LDA gives GeHfO₄ (P4̄m2) a computed band gap Eg of 0.86 eV.
HSEsol predicts that ordered W₀.₂₅Mo₀.₇₅S₂ (P6̄m2) has a computed band gap Eg of 1.35 eV.
HSE06@PBE gives ordered Ge₀.₅Si₀.₅C (P4̄m2) (biaxial ε∥ = -1.5%, (001) plane) a computed band gap Eg of 2.23 eV.
HSE06 gives Ge₂O₅Sc₂ (P3̄m1) a computed band gap Eg of 1.69 eV.
HSE06@PBE gives BNO₄ (P2₁) (under 15 GPa pressure) a computed band gap Eg of 8.48 eV.
LDA gives BN (Fm3̄m) a computed band gap Eg of 1.57 eV. As measured, BN (phase not stated) has a band gap of 6.4 eV (300 K, indirect).
PBE predicts that O3-type CrNaS₂ has a computed band gap Eg of 1.01 eV.
r2SCAN gives MnP-type NiSi (Pnma) (uniaxial strain ∥ [001]: -1.2%) a computed band gap Eg of 0.00 eV. Experimentally, unstrained NiSi (Pnma) has a band gap of 0 eV (a metal, no gap).
LDA predicts that Cu6TeSe5 (P3m1) (+1% biaxial strain in the (0001) plane) has a computed band gap Eg of 0.00 eV.
PBE gives BBi₂Ga (P3m1) ((0001) in-plane biaxial strain of +1.6%, no out-of-plane cell relaxation) a computed band gap Eg of 0.00 eV.
r2SCAN+rVV10 gives AlIn₂P₃ (P3m1) (at the lattice parameters of In₂AlAs₃) a computed band gap Eg of 1.05 eV.
HSE06@PBE predicts that SrHfO3 (Pnma) has a computed band gap Eg of 5.97 eV. As measured, SrHfO3 (Pnma) has a band gap of 6.1 eV (film, spectroscopic ellipsometry).
PBEsol gives ordered Mg₀.₃₇₅Cd₀.₆₂₅Te (Pm) a computed band gap Eg of 1.02 eV.
PBE predicts that ordered W₀.₅Mo₀.₅Te₂ (Pmmn) (uniaxial strain ∥ [001]: +0.75%) has a computed band gap Eg of 0.78 eV.
GW (G0W0 from LDA) gives HfIP (P3m1) a computed band gap Eg of 2.15 eV.
LDA gives MgGaScO4 (Imma) (on the lattice of MgGaAlO4) a computed band gap Eg of 3.86 eV.
PBEsol gives Au₂CdIrZn₄ (R3̄m) a computed band gap Eg of 0.00 eV.
LDA predicts that Fe₃GaO₆ (R3) (biaxial ε∥ = -1%, (0001) plane) has a computed band gap Eg of 0.32 eV.
GFN1-xTB (tight binding) gives ordered Ge₀.₅Si₂.₅N₄ (Pm) (biaxial ε∥ = -2.4%, (010) plane) a computed band gap Eg of 4.41 eV.
LDA+SOC predicts that AlB2-type VB2 (P6/mmm) has a computed band gap Eg of 0.00 eV. As measured, it has a band gap of 0 eV (a metal, no gap).
PBE gives perovskite KZnF3 (Pm-3m) (-2.25% uniaxial strain along [001]) a computed band gap Eg of 3.63 eV.
PBEsol gives a sheet of SSeW (biaxially strained in plane by +1%) a computed band gap Eg of 1.70 eV.
HSE06@PBE predicts that MoS₂Se₂W (P6̄m2) (+1% axial strain along [11̄00] at fixed cross-section) has a computed band gap Eg of 0.91 eV. In the lab, MoS2Se2W (alloy, P63/mmc) shows an optical gap of 1.74 eV (nanostructure, UV-Vis absorbance).
r2SCAN gives Al₈Bi₃P₂Sb₃ (P3m1) a computed band gap Eg of 0.00 eV.